First-principles data

We ran r2SCAN on La2W2O9 [Pbcn] and found that its volume is 14.1 Å³/atom. When La2W2O9 (P-1) is measured, the volume is 13.37 Å³/atom (293 K, diffraction).
We ran the study of a defect (r²SCAN, against HSE06's band edges) on interstitial ruthenium in Ac2MgGeO6 [#148] and found that its defect's formation energy in mid-gap, under the growth that favours it is 7.11 eV and its mid-gap cost of interstitial Ru from its element is 7.11 eV.
When lithium manganese oxide (Li6MnO4) [#137] is calculated with r²SCAN+U, the volume is 9.2 Å³/atom.
We ran r2SCAN on P4O6S (100) [#14] (remark: on (100), next to P) and found that its barrier to splitting gaseous H2 in r2SCAN is 1.5 eV, its energy of H2's fragments side by side in r2SCAN is 1.22 eV and its transition-state energy for splitting H2 in r2SCAN is 1.50 eV.
We ran r²SCAN+U on nickel selenite (001) [#62] and found that its adsorption energy of H2O on a metal or metalloid ion is -0.73 eV, its adsorption energy of NH3 on a metal or metalloid ion is -0.93 eV and its adsorption energy of H2O on a metal or metalloid ion less that of NH3 is 0.20 eV.
When yttrium metaborate [#1] is calculated with r2SCAN, the volume is 11.5 Å³/atom.
When Zn11SnTe8Se4 [#1] is calculated with DD-r²SCANH with spin-orbit coupling, the excess of the least direct gap over the band gap by DD-r2SCANH is 0.53 eV.
We ran r2SCAN on dititanium carbide [#166] and found that its shear modulus is 69 GPa and its Young's modulus is 179 GPa.
We ran HSE06 on NbCoNi14Cu14H16 [#75] and found that its theoretical band gap is 0.00 eV.
When the (011) facet of cesium magnesium mercury telluride (Cs2MgHg2Te4) [#72] is calculated with r2SCAN (remark: perhaps lowered by a distortion), the surface energy is 0.14 J/m2.
When Gd7ScSi6O24 [#146] is calculated with r²SCAN+U ΔSCF, scaled to measurement, the energy of Ce³⁺'s lowest 4f-5d absorption is 3.75 eV and the energy of Ce³⁺'s 5d-4f emission is 2.92 eV.
When Li4(BH4)(NH2)3 [I213] is calculated with HSE06, the theoretical band gap is 5.23 eV.
When potassium barium tantalum oxide (KBa3TaO6) [#167] is calculated with r2SCAN, the formation energy is -2.94 eV/atom.
We ran HSE06 on Li2YAlO4 [I-42m] and found that its formation energy is -2.87 eV/atom.
We ran RPBE on the (001) facet of Dy-Co-In compound DyCo2In [#51] and found that its adsorption energy of N by RPBE is -0.24 eV.
When CrV2O5 [Cmcm] is calculated with r2SCAN, the formation energy is -2.55 eV/atom.
When cubic silver orthophosphate is calculated with HSE06, the theoretical band gap is 1.77 eV.
When the (001) facet of palladium aluminum telluride (Pd2AlTe) [#129] is calculated with BEEF-vdW, on RPBE's structures, the adsorption energy of F by BEEF-vdW is 0.69 eV.
We ran r2SCAN on CaGe(BO3)2 [#148] and found that its volume is 10.0 Å³/atom.
We ran r2SCAN on lanthanum indium oxide (La3InO6) [#206] and found that its formation energy is -3.13 eV/atom.
When iron aluminum boride (Fe7AlB6) [#38] is calculated with r2SCAN, the volume is 9.2 Å³/atom.
We ran r2SCAN on K3B9C19N4 [#160] and found that its theoretical band gap is 0.00 eV.
When uranium hafnium phosphide (U3Hf6P10) [#1] is calculated with r2SCAN, the volume is 20.2 Å³/atom.
We ran HSE06 on ErAgSe2 [P212121] (remark: 4f levels left out) and found that its theoretical band gap is 2.03 eV.
When NiMnIn2O6 [P21/c] is calculated with r²SCAN+U, the volume is 10.4 Å³/atom.
We ran r2SCAN on iridium silicide (Ir3Si) [#127] (ISPIN = 1) and found that its volume is 13.7 Å³/atom.
When bismuth copper bromide (BiCuBr4) [#88] is calculated with r2SCAN, the magnetic moment is 0.00 μB/atom.
We ran r2SCAN on Ba2HgTe2 [P4/nmm] and found that its magnetic moment is 0.00 μB/atom.
We ran PBEsol on a neutral vacant nitrogen site in hafnium niobium nitride (Hf11Nb5N16) [#107] (N-rich chemical potentials) and found that its formation energy is 1.24 eV.
When the (001) facet of Ta-Ir-Zn compound Ta2Ir3Zn2 [#139] (slab: large) is calculated with r2SCAN, the adsorption energy of CO by r2SCAN is -0.49 eV.
When the Mg-Pt compound MgPt [#194] is calculated with r2SCAN, the volume is 16.9 Å³/atom.
We ran r2SCAN on the (20-21) facet of magnesium zinc oxide (MgZn2O3) [#186] (remark: may be polar) and found that its surface energy is 1.41 J/m2.